Simulation summary

Within r2SCAN, GeSe2O6 in P21/c (+1% biaxial strain in the (100) plane) is found to have a volume per atom of 14.4 Å³ per atom.

Ga₃Al₂AsBi₄ in Imm2 was studied in PBEsol, where its volume per atom equals 29.8 Å³ per atom.

Within rVV10, Cl in Cmce is found to have a volume per atom of 25.5 Å³ per atom. As measured, Cl (Cmce) has a volume of 29.05 Å³/atom (diffraction).

ScAuCu in P4/mmm was studied in r2SCAN+SOC, where its volume per atom equals 16.5 Å³ per atom.